Computed values

compound & space group & observed & functional & remark & highest phonon wavenumber at q = 0 (without LO–TO splitting) [cm-1] \\
\hline
rock-salt KBr & Fm-3m & KBr (Fm-3m): highest zone-centre phonon 115 cm⁻¹ (film, far-infrared transmission) & SCAN & without LO-TO splitting & 120 \\
ε-iron monosilicide & - & highest zone-centre phonon 436 cm⁻¹ (cubic B20, Raman scattering) & PBE+D3 & without LO-TO splitting & 485 \\